DFT results

At the hybrid DFT (HSE06) level, a neutral La-on-Sr antisite (site 1 of 2) in Sr2LaInTe4 (P2/m) (32-atom cell) shows a calculated widest band gap in the vicinity of the Fermi level of 0.537 eV and a calculated energy of the lowest unoccupied state relative to the highest occupied state of 0.000 eV. At the rVV10 level, a neutral I vacancy (4-fold site) in O2I (P21/c) (24-atom cell) shows a calculated widest band gap in the vicinity of the Fermi level of 0.740 eV and a calculated energy of the lowest unoccupied state relative to the highest occupied state of 0.365 eV. According to SG4, a sheet of Ge4SSe2Te has a calculated widest band gap in the vicinity of the Fermi level of 0.857 eV and a calculated energy of the lowest unoccupied state relative to the highest occupied state of 0.857 eV. According to hybrid DFT (HSE06), a neutral selenium-on-bismuth antisite defect (site 2 of 2) in monoclinic Bi₂Se₃ (P2₁/m, no. 11) (supercell of 40 atoms) (remark: doubtful: a missing or small moment may come from starting with too little spin, or none) has a calculated widest band gap in the vicinity of the Fermi level of 0.869 eV and a calculated energy of the lowest unoccupied state relative to the highest occupied state of 0.000 eV. Experimentally, undoped Bi2Se3 (rhombohedral, R-3m) has a band gap of 0.3 eV (single crystal). According to DD-r²SCANH, MgAu2F8 (P21/c) has a calculated widest band gap in the vicinity of the Fermi level of 6.738 eV and a calculated energy of the lowest unoccupied state relative to the highest occupied state of 6.738 eV. According to hybrid DFT (HSE06), a neutral N vacancy (site 3 of 4) in InAlN2 (Pmn21) (32-atom cell) has a calculated widest band gap in the vicinity of the Fermi level of 2.076 eV, a calculated energy of the lowest unoccupied state relative to the highest occupied state of 0.000 eV and a largest local spin magnetic moment μ_spin of 0.033 μ_B. In experiments on Al0.5In0.5N (alloy, wurtzite, P63mc), the optical gap is 2.56 eV (film, sputtered on sapphire, degenerate n-type 10^20-10^21 cm-3, Burstein-Moss shifted). At the MS-B86bl level, a neutral missing lead atom (site 2 of 4) in triclinic Cd₃Pb₄S₅Te₂ (P1, no. 1) (supercell of 28 atoms) shows a calculated widest band gap in the vicinity of the Fermi level of 0.901 eV and a calculated energy of the lowest unoccupied state relative to the highest occupied state of 0.000 eV. According to HSE12, K2PdO2 (Cmc21) has a calculated widest band gap in the vicinity of the Fermi level of 3.887 eV and a calculated energy of the lowest unoccupied state relative to the highest occupied state of 3.887 eV. According to hybrid DFT (HSE06), a neutral missing lead atom (next to 3 Se and 3 Te) in rhombohedral ordered PbS₀.₂₅Se₀.₂₅Te₀.₅ (R3̄m, no. 166) (supercell of 32 atoms) has a calculated widest band gap in the vicinity of the Fermi level of 0.917 eV and a calculated energy of the lowest unoccupied state relative to the highest occupied state of 0.000 eV. At the vdW-DF2 level, a neutral F vacancy in SrGeF6 (R-3) (32-atom cell) shows a calculated widest band gap in the vicinity of the Fermi level of 3.135 eV and a calculated energy of the lowest unoccupied state relative to the highest occupied state of 0.539 eV. At the B3PW91 level, monoclinic As₄In₇P₂Sb (Cm, no. 8) (remark: doubtful: the k-mesh, or the interpolation on it, may be too coarse) shows a calculated widest band gap in the vicinity of the Fermi level of 0.571 eV and a calculated energy of the lowest unoccupied state relative to the highest occupied state of 0.571 eV. At the hybrid DFT (HSE06) level, Pb substituting for Li in LiCdPSe4 (I-4) (1 in 5) shows a calculated widest band gap in the vicinity of the Fermi level of 2.015 eV and a calculated energy of the lowest unoccupied state relative to the highest occupied state of 0.000 eV. According to r²SCAN+D3(BJ), RaSr2S3 (P-3m1) has a calculated widest band gap in the vicinity of the Fermi level of 2.708 eV and a calculated energy of the lowest unoccupied state relative to the highest occupied state of 2.708 eV. At the PBEsol+D3(BJ) level, a neutral missing selenium atom (site 1 of 5) in trigonal ordered In₀.₃₇₅Ga₀.₆₂₅Se₀.₆₂₅S₀.₃₇₅ (P3m1, no. 156) (supercell of 64 atoms) shows a calculated widest band gap in the vicinity of the Fermi level of 0.212 eV and a calculated energy of the lowest unoccupied state relative to the highest occupied state of 0.212 eV. At the hybrid DFT (HSE06) level, monoclinic AgGeLaTe₃ (P2₁/m, no. 11) shows a calculated widest band gap in the vicinity of the Fermi level of 1.485 eV and a calculated energy of the lowest unoccupied state relative to the highest occupied state of 1.485 eV. According to vdW-DF3-opt1, tellurium-site chlorine in skippenite (Bi₂Se₂Te) (R3̄m, no. 166) (1 out of 7) has a calculated widest band gap in the vicinity of the Fermi level of 0.585 eV and a calculated energy of the lowest unoccupied state relative to the highest occupied state of 0.000 eV. Experiment gives undoped Bi2Se2Te (alloy, R-3m) a band gap of 0.25 eV (ARPES at 10-80 K). At the hybrid DFT (HSE06) level, yttrium-site barium in monoclinic CuS₂Y (P2₁/c, no. 14) (1 out of 8) shows a calculated widest band gap in the vicinity of the Fermi level of 2.328 eV and a calculated energy of the lowest unoccupied state relative to the highest occupied state of 0.000 eV. According to DSH, cubic BaK₄O₁₂U₃ (Im3̄m, no. 229) has a calculated widest band gap in the vicinity of the Fermi level of 5.701 eV and a calculated energy of the lowest unoccupied state relative to the highest occupied state of 5.701 eV. According to DFT (LDA), Sn substituting for Ga in GaAl2P3 (P31m) (1 in 6) has a calculated widest band gap in the vicinity of the Fermi level of 1.260 eV and a calculated energy of the lowest unoccupied state relative to the highest occupied state of 0.000 eV. At the hybrid DFT (HSE06) level, neutral lithium at an interstitial site in orthorhombic LaNaO₆Ti₂ (Pmn2₁, no. 31) (supercell of 40 atoms) shows a calculated widest band gap in the vicinity of the Fermi level of 3.645 eV and a calculated energy of the lowest unoccupied state relative to the highest occupied state of 0.000 eV. At the B3PW91 level, monoclinic ordered Sn₁.₅Si₁.₅N₄ (C2, no. 5) shows a calculated widest band gap in the vicinity of the Fermi level of 2.970 eV and a calculated energy of the lowest unoccupied state relative to the highest occupied state of 2.970 eV. According to DFT-PBEsol, a neutral potassium interstitial in tetragonal HKRb₂Te (P4/mmm, no. 123) (supercell of 40 atoms) has a calculated widest band gap in the vicinity of the Fermi level of 2.385 eV and a calculated energy of the lowest unoccupied state relative to the highest occupied state of 0.000 eV. At the hybrid DFT (HSE06) level, phosphorus-site carbon in trigonal Al₆N₅P (P31m, no. 157) (1 out of 6) shows a calculated widest band gap in the vicinity of the Fermi level of 3.205 eV, a calculated energy of the lowest unoccupied state relative to the highest occupied state of 1.087 eV, a net spin magnetic moment per cell of 1 μ_B and a largest local spin magnetic moment μ_spin of 0.361 μ_B. At the HISS level, a neutral iodine-on-scandium antisite defect (6-fold site) in rhombohedral I₁₂NiSc₇ (R3̄, no. 148) (supercell of 40 atoms) shows a calculated widest band gap in the vicinity of the Fermi level of 0.985 eV, a calculated energy of the lowest unoccupied state relative to the highest occupied state of 0.985 eV, a net spin magnetic moment per cell of 2 μ_B and a largest local spin magnetic moment μ_spin of 0.200 μ_B.